Computed values

Compound & Space group & Case & observed & Method & Remark & Volume per atom [Å^3/atom] \\
\hline
ordered Si$_{0.5}$Ge$_{0.5}$ & P-6m2, hexagonal & (10-10) biaxial strain, ε = +1.5% & - & r2SCAN & - & 21.8 \\
Ti$_{4}$InAs$_{3}$ & P6$_{3}$/mmc, hexagonal & - & - & PET-OMat-S (machine-learned potential) & - & 18.6 \\
Ce$_{2}$CuO$_{4}$ & I4/mmm, tetragonal & - & - & PBEsol & - & 12.9 \\
ordered Cd$_{0.5}$Mg$_{0.5}$S$_{0.5}$Te$_{0.5}$ & I-4m2, tetragonal & pressurized to 6 GPa & - & r2SCAN & - & 21.6 \\
C$_{12}$H$_{14}$Cl$_{2}$N$_{2}$O$_{8}$ & P-1, triclinic & - & volume 10.17 Å³/atom (120 K, diffraction) & HSE06+D3 & - & 10.1 \\
W$_{2}$RuPt & P4/mmm, tetragonal & - & - & PET-OMat-S (machine-learned potential) & - & 15.2 \\
SnSSe & I212121 & - & - & optB88-vdW & doubtful: it relaxed to a cell whose proportions differ from the given one's by over 8% & 29.8 \\
Ge$_{2}$Nb$_{2}$O$_{7}$ & C2/m, monoclinic & - & - & PBEsol & - & 15.3 \\
VGeO$_{4}$ & Pmmm, orthorhombic & - & - & PET-OMat-S (machine-learned potential) & - & 10.0 \\
TaSn$_{2}$PtS$_{8}$ & P2/m, monoclinic & (001) biaxial strain, ε = -1% & - & r²SCAN+rVV10 & - & 21.3 \\
Cu2NiSn & P4/mmm & -1.5% uniaxial strain along [110] & unstrained Cu2NiSn (Fm-3m): volume 13.26 Å³/atom (diffraction) & rMS-RPBEl & - & 13.4 \\
SrZnS$_{2}$O$_{8}$ & P-3, trigonal & - & - & r2SCAN & - & 12.4 \\
Ru$_{5}$RhCo$_{10}$ & C222, orthorhombic & - & - & PET-OMat-S (machine-learned potential) & - & 11.8 \\
Ni$_{3}$In$_{2}$Te$_{2}$ & C2/m, monoclinic & - & - & vdW-DF-C09 & - & 19.3 \\
half-Heusler YNiBi & F-43m, cubic & (001) biaxial strain, ε = -1% & - & optB88-vdW & - & 22.3 \\
NaCrSe$_{2}$ & P-3m1, trigonal & pressurized to 4.5 GPa & NaCrSe2 (R-3m) at ambient pressure: volume 20.50 Å³/atom (300 K, diffraction) & LDA & - & 18.3 \\
K$_{2}$IrBr$_{5}$ & P4/mmm, tetragonal & - & - & LDA & - & 29.8 \\
Zr$_{2}$MnRh & P4/mmm, tetragonal & P4/mmm site ordering, fraction of unlike pairs = 33% & - & r2SCAN & - & 16.8 \\
PbHg$_{6}$Te$_{7}$ & R3m, rhombohedral & - & - & PBEsol & - & 36.2 \\
Ta$_{2}$TiSiC$_{4}$ & P3m1, trigonal & (10-10) biaxial strain, ε = +1% & - & HSE06 & - & 12.9 \\
ordered Ba$_{0.5}$Sr$_{0.5}$Bi$_{2}$O$_{6}$ & C2/m, monoclinic & - & - & PET-OMat-S (machine-learned potential) & - & 17.6 \\
InSbTe3 & Cmm2 & - & - & rev-vdW-DF2 & - & 32.4 \\
ScAg$_{5}$ & C2/m, monoclinic & (010) biaxial strain, ε = +2% & - & HSE06 & - & 18.5 \\
MgCuZn$_{4}$O$_{6}$ & P3, trigonal & - & - & PBEsol & - & 11.8 \\